With DFT (PBE), we obtain for lutetium fluoride (LuF3) (P-3m1, no. 164) (uniaxial [0001] strain of -3.6%, laterally clamped) (remark: without LO-TO splitting) a maximum zone-center phonon frequency (no LO-TO splitting) of 539 1/cm. In experiments on unstrained LuF3 (Pnma), the highest zone-centre phonon is 528 cm⁻¹ (295 K, polarized Raman).